## Cs2NaAl3F12 (space group R-3m)
r2SCAN meta-GGA results
compression modulus: 55 GPa

## AcBi₃S₆ (space group P2₁/m, #11)
r²SCAN+rVV10 results
compression modulus: 46 GPa

## rock-salt TiC (space group Fm3̄m, #225)
DFT (PBEsol) results
compression modulus: 268 GPa
experiment: bulk modulus = 242 GPa (rock-salt)

## Sr₂Cu₂CoO₂S₂ (space group I4/mmm, #139)
r2SCAN meta-GGA results
compression modulus: 90 GPa

## ScGaO3 (space group P63/mmc)
r2SCAN meta-GGA results
compression modulus: 204 GPa

## MgMo₃S₄ (space group P1̄, #2)
r2SCAN meta-GGA results
compression modulus: 93 GPa

## monoclinic Ga₂Se₃
r2SCAN meta-GGA results
compression modulus: 35 GPa
experiment: bulk modulus = 51 GPa (powder, high-pressure X-ray diffraction)

## PtSnSi (space group R3̄m, #166)
DFT (PBEsol) results
compression modulus: 91 GPa

## Ti4TaB6 (space group Amm2)
r2SCAN meta-GGA results
compression modulus: 242 GPa

## Sc₂GeTe₄ (space group R3̄m, #166)
r²SCAN+rVV10 results
compression modulus: 34 GPa

## Ir6Ga3Sn2B2 (space group P-62m)
r2SCAN meta-GGA results
compression modulus: 208 GPa

## Sr₂H₂ICl (space group P4mm, #99)
r2SCAN meta-GGA results
compression modulus: 30 GPa

## YRh3B2 (space group P6/mmm), no spin
r2SCAN meta-GGA results
compression modulus: 225 GPa

## CdAl₂O(BO₃)₂ (space group R32, #155)
r2SCAN meta-GGA results
compression modulus: 121 GPa

## LaO(O₂) (space group Cmcm, #63)
r2SCAN meta-GGA results
compression modulus: 98 GPa

## Sr3Ti2O6 (space group I4/mmm)
r2SCAN meta-GGA results
compression modulus: 127 GPa

## TiGa₆ (space group P6₃/mmc, #194)
r2SCAN meta-GGA results
compression modulus: 90 GPa

## GeSeS (space group I2₁2₁2₁, #24)
r2SCAN meta-GGA results
compression modulus: 22 GPa

## LiZn₂InSe₄ (space group I4̄2m, #121)
r²SCAN+rVV10 results
compression modulus: 51 GPa

## double perovskite Ba2MgWO6 (space group Fm-3m)
r2SCAN meta-GGA results
compression modulus: 135 GPa
experiment: bulk modulus = 137 GPa (powder, high-pressure equation of state)

## Dy₃Fe₂Si₃ (space group Cmcm, #63)
r2SCAN meta-GGA results
compression modulus: 93 GPa

## Ti₆ZnSn (space group P6̄m2, #187)
r2SCAN meta-GGA results
compression modulus: 109 GPa

## K₂NaMnF₆ (space group I4/mmm, #139)
r²SCAN+U results
compression modulus: 50 GPa

## RbNaS (space group P4/nmm, #129)
r2SCAN meta-GGA results
compression modulus: 25 GPa

## YIn₃N₄ (space group Cm, #8)
r2SCAN meta-GGA results
compression modulus: 131 GPa

## FeAlGe (space group Fddd)
r2SCAN meta-GGA results
compression modulus: 110 GPa

## BaFeTeO₆ (space group P312, #149)
r²SCAN+U results
compression modulus: 93 GPa

## orthorhombic LaGaO₃ (space group Pnma, #62)
r2SCAN meta-GGA results
compression modulus: 180 GPa
experiment: bulk modulus = 165 GPa (second-order Birch-Murnaghan fit to published V-P data)

## kesterite Ag₂ZnGeS₄
r2SCAN meta-GGA results
compression modulus: 66 GPa

## cubic BAs (space group F-43m)
r2SCAN meta-GGA results
compression modulus: 141 GPa
experiment: bulk modulus = 148 GPa (cubic)

## MnAl₃ (space group P4₂/mnm, #136)
r2SCAN meta-GGA results
compression modulus: 93 GPa

## YI₂Cl (space group C2/m, #12)
r²SCAN+rVV10 results
compression modulus: 10 GPa